DFT results

* PtAg in P-6m2, nickel dopant on a platinum site (Ni(Pt)), 5.56% Ni: PBE length of lattice vector a 2.797 Å, unit-cell edge length c 4.822 Å, doped-site bond distance d_avg, averaged over the 12 nearest neighbours 2.820 Å, relative change in volume per atom -0.765 %
* MoVS₂Se₂ in P3m1: PBE+D3(BJ) length of lattice vector a 3.213 Å, unit-cell edge length c 12.20 Å
* TiSiC₂ in P3m1, bismuth dopant on a silicon site (Bi(Si)) (site 1 of 3), 11.1% Bi: PBEsol length of lattice vector a 3.214 Å, unit-cell edge length c 16.04 Å, doped-site bond distance d_avg, averaged over the 4 nearest neighbours 2.197 Å, relative change in volume per atom 3.100 %
* ordered Mg₀.₂Zn₀.₈O in Imm2: r2SCAN length of lattice vector a 3.226 Å, lattice parameter b 16.10 Å, unit-cell edge length c 4.542 Å, calculated density 5.149 g/cm^3, mean distance to the closest neighbouring atom 1.967 Å, average distance from O to its 4 nearest neighbors 1.972 Å
* FePd in R-3m, cobalt dopant on an iron site (Co(Fe)), 1 in 16: PBEsol length of lattice vector a 2.668 Å, unit-cell edge length c 12.85 Å, doped-site bond distance d_avg, averaged over the 12 nearest neighbours 2.643 Å, relative change in volume per atom -0.220 %
* C14 Mg2Y in P63/mmc: r2SCAN length of lattice vector a 6.043 Å, unit-cell edge length c 9.855 Å [experiment: a = 6.038 Å (MgZn2 type)]
* Ga₂AlPAs₂ in I-4m2: PBEsol length of lattice vector a 3.956 Å, unit-cell edge length c 16.77 Å
* GaAl₅P₃Sb₃ in P1: LDA length of lattice vector a 4.085 Å, lattice parameter b 7.102 Å, unit-cell edge length c 10.78 Å
* wurtzite InP: LDA length of lattice vector a 4.116 Å, unit-cell edge length c 6.757 Å [experiment: InP (P63mc): a = 4.142, c = 6.801 Å (nanostructure, X-ray diffraction)]
* TiP-type ZrAs in P6₃/mmc, silicon dopant on an arsenic site (Si(As)) (site 2 of 2), 1 in 16: PBE length of lattice vector a 3.830 Å, unit-cell edge length c 12.97 Å, doped-site bond distance d_avg, averaged over the 6 nearest neighbours 2.779 Å, relative change in volume per atom -0.059 %
* Mg₂CdZnO₄ in P3m1: LDA length of lattice vector a 3.278 Å, unit-cell edge length c 10.63 Å, calculated density 4.873 g/cm^3, mean distance to the closest neighbouring atom 1.967 Å, minimum distance between any two atoms 1.932 Å
* AgGaO₂ in P3m1: PBE length of lattice vector a 3.199 Å, unit-cell edge length c 6.299 Å, calculated density 6.235 g/cm^3, mean distance to the closest neighbouring atom 1.960 Å, minimum distance between any two atoms 1.772 Å
* RhCo2 in P-6m2: PBE length of lattice vector a 2.619 Å, unit-cell edge length c 24.89 Å
* beta-Sn: PBE length of lattice vector a 5.914 Å, unit-cell edge length c 3.220 Å, calculated density 7.001 g/cm^3, mean distance to the closest neighbouring atom 3.065 Å, minimum distance between any two atoms 3.065 Å [experiment: a = 5.83, c = 3.18 Å (β), density 7.3 g/cm³ (white tin, 293 K)]
* ordered Ga₀.₂₅Sc₀.₇₅N in Pmm2: PBE length of lattice vector a 3.627 Å, lattice parameter b 4.521 Å, unit-cell edge length c 6.373 Å, calculated density 4.141 g/cm^3, mean distance to the closest neighbouring atom 2.081 Å, average distance from Ga to its 5 nearest neighbors 2.144 Å
* TiTaAl₂ in C2/m, zinc dopant on an aluminum site (Zn(Al)) (next to 4 Al, 5 Ta and 3 Ti), 1 in 18: LDA length of lattice vector a 11.72 Å, lattice parameter b 3.929 Å, unit-cell edge length c 8.986 Å, doped-site bond distance d_avg, averaged over the 12 nearest neighbours 2.795 Å, relative change in volume per atom -0.320 %